Calculated properties

Compound  Symmetry  System  observed  Method  Compression modulus [GPa]
B2NP  R3m  -  -  MACE-MPA-0 (machine-learned potential)  218
L12 NbRu3  Pm-3m  external pressure of 7.5 GPa  -  optB88-vdW  302
Cu  Fm-3m  -  bulk modulus 137.1 GPa (300 K, ultrasonic pulse-echo)  SevenNet-l3i5 (machine-learned potential)  155
SnGeSSe3  P3m1  -  -  PET-MAD-S 1.6+D3(BJ) (machine-learned potential)  39
wurtzite AlAs  P63mc  on the lattice of GaAs  unstrained AlAs (F-43m): bulk modulus 74 GPa (X-ray diffraction in a diamond anvil cell)  PBE  65
ScSi4Sn3  Pm-3m  -  -  MACE-MPA-0 (machine-learned potential)  66
rock-salt MgSe  Fm-3m  -  bulk modulus 62.8 GPa (powder, energy-dispersive X-ray diffraction under pressure)  PET-OMAD-S (machine-learned potential)  63
Cs4InP4V  I222  -  -  MACE-MPA-0 (machine-learned potential)  22
MnCr2CoB2  Cm  -  -  PET-OMat-S (machine-learned potential)  252
Cd6S5Se  P3m1  -  -  PET-MAD-S 1.6 (machine-learned potential)  59
Mn5S4Se  Cm  -  -  MACE-MPA-0 (machine-learned potential)  31
Co3RuSi8  Cmmm  -  -  GFN1-xTB (tight binding)  161